{"compound": "Al3SbAs2", "space_group": "I-4m2", "method": "HSE06", "theoretical lowest direct bandgap [eV]": 1.880}
{"compound": "elpasolite-type Cs2NaAlF6", "method": "PET-OMat-S (machine-learned potential)", "frequency of the lowest Γ-point optical mode (negative values denote imaginary frequencies) [cm^-1]": 78.86}
{"compound": "D022 TaNi3", "space_group": "I4/mmm, no. 139", "system": "+2.4% equibiaxial strain in (100)", "method": "PBEsol", "theoretical Eg [eV]": 0.00}
{"compound": "Ti4AgC2Sb", "space_group": "P-6m2", "method": "vdW-DF-cx", "E_f [eV/atom]": -0.64}
{"compound": "GeSe", "space_group": "R-3m", "system": "+3.6% shear strain between [1-100] and [11-20]", "method": "r2SCAN+rVV10", "frequency of the lowest Γ-point optical mode (negative values denote imaginary frequencies) [cm^-1]": 66.47}
{"compound": "MnInGaTe4", "space_group": "I-4, no. 82", "system": "lattice fixed to that of MgInGaTe4", "method": "HSE06", "max. atomic spin moment ms [μ_B]": 4.505}
{"compound": "Fr2AsOClF4", "space_group": "I4mm, no. 107", "method": "r2SCAN+D3(BJ)", "remark": "doubtful: it includes the strain energy of another functional's geometry", "E_mix (ref. Fr2AsOF5 and Fr2AsOCl5, both I4mm) [meV/atom]": 31.14}
{"compound": "WAlSe4", "space_group": "Cmmm, no. 65", "method": "HSE06", "cell volume per atom [Å3/atom]": 22.4}
{"compound": "ordered Sn0.25Ge0.125Si0.625", "space_group": "R3m, no. 160", "method": "PET-OMat-S (machine-learned potential)", "E_f [eV/atom]": 0.14}
{"compound": "LaCo2Si2", "space_group": "Fmmm", "method": "PBEsol", "cell volume per atom [Å3/atom]": 15.6, "lab value": "LaCo2Si2 (I4/mmm): volume 16.27 Å³/atom (diffraction)"}
{"compound": "Bi3S3O2", "space_group": "I4/mmm, no. 139", "system": "-1.5% uniaxial deformation along [100]", "method": "rVV10", "E_strain [meV/atom]": 1.373, "applied uniaxial stress (σ > 0 for tension) [GPa]": -1.356}
{"compound": "Fr2Na3I2Cl3", "space_group": "Cm, no. 8", "method": "PBEsol", "remark": "doubtful", "reciprocal of the direction-averaged inverse hole effective mass [m_e]": 1.498}